Within DFT (r2SCAN), glaserite-type K3ScV2O8 is found to have a magnetization M of 0.00 μB/atom.
Li2TiO3 (space group #15) was studied in DFT (PBEsol), where its calculated density equals 3.560 g/cc, its average nearest-neighbor distance ⟨d_NN⟩ equals 1.981 Å, its a-axis length equals 5.136 Å, its cell length b equals 8.558 Å, its c equals 5.020 Å and its interaxial angle β in the conventional cell equals 111.9 deg. Measurements on Li2TiO3 (β, C2/c) find a density of 3.413 g/cm³ (ceramic, biphasic sample, nominal 20 mol% Li2TiO3 in Li4SiO4, XRD Rietveld refinement).
Within DFT (PBEsol), HgZn2S2Se (space group Imm2) is found to have a direction-averaged hole mass m_h (harmonic mean) of 0.177 m₀.
Within DFT (PBEsol), β-Ge3N4 (space group #176) (relaxed from P63) (remark: doubtful) is found to have a ΔH_f of -0.16 eV per atom. As measured, Ge3N4 (phase not stated) has a formation enthalpy of -63 kJ/mol.
hcp Y (space group P63/mmc) was studied in DFT (PBE), where its lowest optical-branch frequency at the BZ center (negative for an imaginary mode) equals 89.01 cm⁻¹.
Within PBE+D3(BJ), WMo2ReSe8 (space group #187) (biaxial ε_∥ = +1%, (0001) plane) is found to have a magnetization M of 0.04 μB/atom.
Within DFT (PBEsol), MoRe6Co (space group P-6m2) (+1% biaxial strain in the (11-20) plane) is found to have a cell volume per atom of 14.3 A^3/atom.
W2V3C5 (space group #119) (in the unit cell of W2Si3C5) was studied in DFT (r2SCAN), where its density of states within about 0.2 eV of the Fermi energy equals 0.555 states/eV per atom.
tetragonal GeO2 (under 6 GPa pressure) was studied in TPSS, where its cell volume per atom equals 9.5 A^3/atom. In experiments on GeO2 (P42/mnm) at ambient pressure, the volume is 9.20 Å³/atom (diffraction).
V2C (space group #227) was studied in DFT (PBEsol) (remark: doubtful: the cell is unstable against strain in DFT), where its elastic stiffness constant C11 equals 132.4 GPa, its elastic stiffness constant C12 equals 262.9 GPa and its elastic stiffness constant C44 equals 79.93 GPa.
Within TPSS, Zr2Ti2CN3 (space group R-3m) (+0.75% biaxial strain in the (0001) plane) is found to have a density of states within about 0.2 eV of the Fermi energy of 0.344 states/eV per atom.
Within DFT (PBE), CuZr (space group #8) (biaxial ε_∥ = +2%, (100) plane) is found to have a calculated band-gap energy of 0.00 eV.
Within DFT (PBEsol), NiCu (space group #59) (biaxial ε_∥ = -0.75%, (001) plane) is found to have a density of states within about 0.2 eV of the Fermi energy of 0.974 states/eV per atom, an average v_F of 2.299 10⁵ m/s, a spin polarisation near the Fermi level of -47.04 %, a largest local magnetic moment (spin contribution) of 0.316 Bohr magnetons, an E(ε) − E(0) of 1.427 meV per atom and a mean in-plane stress σ_∥ (positive = tensile) of -2.428 GPa.
NaTi4Co3O12 (space group Immm) was studied in PBE+U, where its cell volume per atom equals 10.4 A^3/atom.
CoRuV4 (space group #123) was studied in AM05, where its total density of states (TDOS) at E_F equals 1.577 states/eV per atom.
Within rev-vdW-DF2, TaSn2S3Se3 (space group #156) (under 0.5 GPa pressure) is found to have a density of states within about 0.2 eV of the Fermi energy of 0.255 states/eV per atom.